Simulation summary

[r2SCAN+rVV10] HgSc2Se4 in Fd-3m: average volume per atom = 25 Å^3/atom
[r²SCAN] LaAuIn in P-62m: net magnetic moment μ = 0.0 μ_B/atom
[r2SCAN+U] LiMgVF7 in C2: volumetric mass density = 3.26 g/cm³, E_hull (compound itself excluded from the hull) = 20 meV atom⁻¹
[r2SCAN+D3] BiCdS2Cl in Pnma: average volume per atom = 24 Å^3/atom; vs observed: volume = 23.76 Å³/atom (293 K, diffraction)
[r²SCAN] Sr3TiIrO7 in I4mm (remark: the magnetic order is undecided): net magnetic moment μ = 0.1 μ_B/atom
[r2SCAN+U] Li3CrO4 (lithium chromate(V)) in Pmn21: volumetric mass density = 2.73 g/cm³, E_hull (compound itself excluded from the hull) = -39 meV atom⁻¹
[r²SCAN] Y3Mn2Co13 in Cmmm: highest magnetic moment on any atom = 3.43 Bohr magnetons, magnetization = 1.25 T, absolute value of the spin polarization at E_F = 64 %, min(E_non-FM) − E_FM = 52 meV per magnetic atom
[r2SCAN+rVV10] (NH4)2WCl6 in Fm-3m: E_f = -0.8 eV/atom
[PBE+U] MnV5O6 in C2/m (remark: the magnetic order is undecided): highest magnetic moment on any atom = 4.23 Bohr magnetons, magnetization = 0.00 T, min(E_non-FM) − E_FM = -220 meV per magnetic atom
[PBE] LiB6 (lithium hexaboride) in Pm-3m: volumetric mass density = 1.68 g/cm³, E_hull (compound itself excluded from the hull) = 160 meV atom⁻¹, energy of cohesion = 5.57 eV/atom, electronic DOS g(E_F) = 0.16 per eV per atom
[r2SCAN+rVV10] rhombohedral yttrium oxide fluoride: E_f = -4.3 eV/atom; vs observed: formation enthalpy = -1235 kJ/mol (powder, 298 K, oxide melt drop solution calorimetry)
[r2SCAN+rVV10] Na4CuO4 in I4/m: volumetric mass density = 3.17 g/cm³, energy of cohesion = 3.45 eV/atom